First-principles data

Crystal & Symmetry & Theory & Remark & Cell volume per atom [A^3/atom] & measured \\
\hline
tetragonal KHF$_{2}$ & - & PET-MAD (a learned potential that was trained on r2SCAN), at its own relaxed structure and not DFT's & - & 13.3 & volume = 13.68 Å³/atom (diffraction) \\
alpha-CsCl & - & LDA & - & 31.3 & volume = 35.04 Å³/atom (diffraction) \\
fluorite ThO$_{2}$ & - & HSE06+D3 & - & 14.2 & volume = 14.57 Å³/atom (diffraction) \\
ErAu & Pm-3m & revPBE+D3 & - & 21.6 & volume = 21.94 Å³/atom (diffraction) \\
trigonal Li$_{2}$ZrF$_{6}$ & - & SCAN & - & 10.8 & volume = 11.09 Å³/atom (diffraction) \\
NbF$_{5}$ & C2/m & PBE & it relaxed far from the starting structure & 19.9 & volume = 14.72 Å³/atom (diffraction) \\
La$_{4}$FeSb$_{2}$Se$_{10}$ & Pbcm & r2SCANh & - & 25.7 & volume = 25.19 Å³/atom (293 K, diffraction) \\
Ba$_{3}$Er$_{2}$P$_{4}$S$_{16}$ & Pbcn & vdW-DF-cx & - & 24.0 & volume = 24.56 Å³/atom (293 K, diffraction) \\
RhGa$_{3}$ & P4$_{2}$/mnm & LAK & - & 18.2 & RhGa3 (Cmc21): volume = 15.56 Å³/atom (diffraction) \\
Ca$_{4}$GdO(BO$_{3}$)$_{3}$ & Cm & r2SCAN0 & - & 12.4 & volume = 12.49 Å³/atom (diffraction) \\
B20 FeSi & - & revPBE & - & 11.1 & - \\
K4Ge(P2S6)2 & C2/c & LDA & - & 23.3 & volume = 25.91 Å³/atom (293 K, diffraction) \\
hcp Co & P6$_{3}$/mmc & PBE0 & - & 12.7 & volume = 11.07 Å³/atom (diffraction) \\
B2 NiGa & Pm-3m & optB86b-vdW & - & 12.2 & volume = 12.09 Å³/atom (diffraction) \\
fcc Ir & Fm$\bar{3}$m & PBE & - & 14.5 & volume = 14.15 Å³/atom (diffraction) \\
layered LiVO$_{2}$ & - & optB88-vdW & - & 8.7 & - \\
AgVO$_{2}$(IO$_{3}$)$_{2}$ & Pccn & LDA & - & 12.7 & - \\
L12 LaPd3 & Pm-3m & RPBE & - & 19.5 & volume = 18.98 Å³/atom (diffraction) \\
γ-CsPbI3 & Pnma & revTPSS & - & 49.2 & volume = 44.51 Å³/atom (295 K, diffraction) \\
haydeeite (Cu$_{3}$Mg(OH)$_{6}$Cl$_{2}$) & - & vdW-DF2 & - & 11.8 & volume = 10.88 Å³/atom (293 K, diffraction) \\
NdTe2 & P4/nmm & HSEsol & - & 29.6 & volume = 29.30 Å³/atom (diffraction) \\
L12 Mn$_{3}$Ir & - & BEEF-vdW & - & 12.9 & - \\
LuNiSi$_{3}$ & Cmmm & BEEF-vdW & - & 15.9 & - \\
RbTbSe$_{2}$ & R$\bar{3}$m & PBE & - & 31.4 & volume = 30.37 Å³/atom (153 K, diffraction) \\